Calculated properties

DFT-LDA gives V4GaS8 (space group F-43m) a density of states within about 0.4 eV of the Fermi level of 0.698 states/eV per atom and a largest spin moment on one atom of 0.000 μB. Measurements on V4GaS8 (R3m) find an ordered moment of 0.3 μB (for V, the larger of two sites' moments, at 1.5 K, by neutron diffraction, on a powder).
optB88-vdW predicts that a neutral Se-site vacancy in trigonal TaNbS<sub>3</sub>Se (space group P3m1, trigonal) (calculated in a cell of 24 atoms) (remark: doubtful) has a density of states within about 0.4 eV of the Fermi level of 0.529 states/eV per atom.
GGA-PBE gives an In-on-Al substitution in fluorite-type platinum dialuminide (space group Fm-3m, cubic) (substitution level 1/16) a density of states within about 0.4 eV of the Fermi level of 0.388 states/eV per atom.
r²SCAN gives a P-on-C substitution (site 5 of 5) in tetragonal Hf<sub>5</sub>Nb<sub>3</sub>C<sub>8</sub> (hafnium niobium carbide) (space group P4/mmm, tetragonal) (12.5% P substitution) a density of states within about 0.4 eV of the Fermi level of 0.256 states/eV per atom.
PBE+rVV10L predicts that Y3Fe2 (space group P63/m) has a density of states within about 0.4 eV of the Fermi level of 1.156 states/eV per atom, a spin polarisation near the Fermi level of -27.99 % and a largest spin moment on one atom of 1.064 μB.
GGA-PBE gives rhombohedral HfZrCN (space group R3m, rhombohedral) a density of states within about 0.4 eV of the Fermi level of 0.240 states/eV per atom.
GGA-PBE gives SnSi5C4Ge2 (space group P3m1) a density of states within about 0.4 eV of the Fermi level of 0.172 states/eV per atom.
DFT-LDA gives a substitutional Ni impurity in cubic palladium (Pd) (space group Fm-3m, cubic) (substitution level 1/27) (remark: doubtful) a density of states within about 0.4 eV of the Fermi level of 1.613 states/eV per atom.
DFT-LDA predicts that an Al-on-Si substitution in hexagonal TaSiC<sub>2</sub> (space group P6<sub>3</sub>mc, hexagonal) (substitution level 1/8) has a density of states within about 0.4 eV of the Fermi level of 0.322 states/eV per atom.
DFT-LDA gives a N-on-B substitution in rhombohedral Sc<sub>3</sub>BIn (space group R-3m, rhombohedral) (substitution level 1/7) (remark: doubtful) a density of states within about 0.4 eV of the Fermi level of 0.730 states/eV per atom.
GGA-PBE gives orthorhombic Ni-Fe compound NiFe (space group Cmmm, orthorhombic) a density of states within about 0.4 eV of the Fermi level of 0.884 states/eV per atom, a spin polarisation near the Fermi level of -51.69 % and a largest spin moment on one atom of 2.712 μB. In the lab, Fe0.5Ni0.5 (alloy, Fm-3m) shows an ordered moment of 2.6 μB (for Fe, neutron diffraction and magnetometry).
GGA-PBE gives a neutral W-site vacancy in trigonal ordered W<sub>0.25</sub>Mo<sub>0.75</sub>N (space group P-3m1, trigonal) (calculated in a cell of 32 atoms) (remark: doubtful: the average over energy may be far from the value at the Fermi level itself, and can even change the other way) a density of states within about 0.4 eV of the Fermi level of 0.399 states/eV per atom.
GGA-PBE predicts that an O-on-C substitution in trigonal TaWC (tantalum tungsten carbide) (space group P3m1, trigonal) (substitution level 1/9) has a density of states within about 0.4 eV of the Fermi level of 0.401 states/eV per atom.
r²SCAN predicts that a neutral Al-site vacancy (next to 9 Al and 3 Cu) in triclinic Ta-Cu-Al compound TaCuAl<sub>10</sub> (space group P-1, triclinic) (calculated in a cell of 36 atoms) has a density of states within about 0.4 eV of the Fermi level of 0.369 states/eV per atom.
GGA-PBE predicts that cubic ordered SnAs<sub>0.25</sub>P<sub>0.75</sub> (space group Pm-3m, cubic) has a density of states within about 0.4 eV of the Fermi level of 0.356 states/eV per atom, a shear modulus (Hill average) of 36.78 GPa, a Young's modulus (Hill average) of 94.15 GPa, a highest zone-centre vibration of the computed cell of 201.4 cm⁻¹, an energy of mixing from SnP and SnAs in the Fm-3m structure of 10.98 meV/atom and a Poisson's ratio (Hill average) of 0.280.
GGA-PBEsol predicts that beta-molybdenum digermanide (space group I4/mmm, tetragonal) ((001) biaxial strain, ε<sub>∥</sub> = +1%) has a density of states within about 0.4 eV of the Fermi level of 0.249 states/eV per atom.
GGA-PBE gives tetragonal Sr<sub>2</sub>Cu<sub>6</sub>P<sub>5</sub> (strontium copper phosphide) (space group I4/mmm, tetragonal) a density of states within about 0.4 eV of the Fermi level of 0.223 states/eV per atom.
revTPSS gives Sb substituting for Ge in YAl2Ge2 (space group P-3m1) (1 in 12) a density of states within about 0.4 eV of the Fermi level of 0.320 states/eV per atom.
r²SCAN gives an O-on-N substitution in rock salt titanium nitride (12.5% O substitution) a density of states within about 0.4 eV of the Fermi level of 0.378 states/eV per atom.
SCAN predicts that TiAlSi (space group Fdd2) has a density of states within about 0.4 eV of the Fermi level of 0.716 states/eV per atom.
GGA-PBE predicts that a neutral Hf-site vacancy (next to 3 C and 3 N) in trigonal Hf<sub>2</sub>ZrCN<sub>2</sub> (space group P3m1, trigonal) (calculated in a cell of 24 atoms) has a density of states within about 0.4 eV of the Fermi level of 0.169 states/eV per atom.
GGA-PBE predicts that a neutral Ge vacancy in Sn3Ge (space group P-4m2) (under -1.6% of biaxial strain in the (001) plane, 32-atom cell) has a density of states within about 0.4 eV of the Fermi level of 0.314 states/eV per atom.
DFT-LDA gives cubic Zr-Ni compound ZrNi<sub>5</sub> (space group F-43m, cubic) (remark: doubtful) a density of states within about 0.4 eV of the Fermi level of 1.052 states/eV per atom.
optB88-vdW predicts that the neutral H interstitial in orthorhombic Ta<sub>2</sub>TiC<sub>3</sub> (tantalum titanium carbide) (space group Immm, orthorhombic) (calculated in a cell of 30 atoms) has a density of states within about 0.4 eV of the Fermi level of 0.297 states/eV per atom.
GGA-PBE predicts that orthorhombic zirconium diboride (ZrB<sub>2</sub>) (space group Cmmm, orthorhombic) has a density of states within about 0.4 eV of the Fermi level of 0.097 states/eV per atom.
r²SCAN predicts that Au substituting for Ag in AlAgCu2 (space group P2/m) (25% Au) has a density of states within about 0.4 eV of the Fermi level of 0.271 states/eV per atom.
rev-vdW-DF2 predicts that HfZrSe3Te (space group P3m1) has a density of states within about 0.4 eV of the Fermi level of 0.206 states/eV per atom.
r²SCAN predicts that a W-on-Zr substitution in alpha-zirconium monosilicide (space group Pnma, orthorhombic) (25% W substitution) has a density of states within about 0.4 eV of the Fermi level of 0.461 states/eV per atom.
r²SCAN predicts that Ta substituting for Sc in Sc (space group Fm-3m) (1 in 27) has a density of states within about 0.4 eV of the Fermi level of 1.643 states/eV per atom.
GGA-PBEsol gives TaNbC2 (space group P-6m2) a density of states within about 0.4 eV of the Fermi level of 0.741 states/eV per atom.
GGA-PBEsol predicts that a neutral N-site vacancy (next to 1 Hf and 5 Ti) in tetragonal ordered Hf<sub>0.4</sub>Ti<sub>0.6</sub>N (space group I4/mmm, tetragonal) (calculated in a cell of 50 atoms) has a density of states within about 0.4 eV of the Fermi level of 0.378 states/eV per atom.
GFN1-xTB (tight binding) gives trigonal Ge<sub>4</sub>CSi<sub>3</sub> (space group P3m1, trigonal) a density of states within about 0.4 eV of the Fermi level of 0.103 states/eV per atom and an energy of mixing from Ge5Si3 and C5Si3 in the P3m1 structure of 184.9 meV/atom.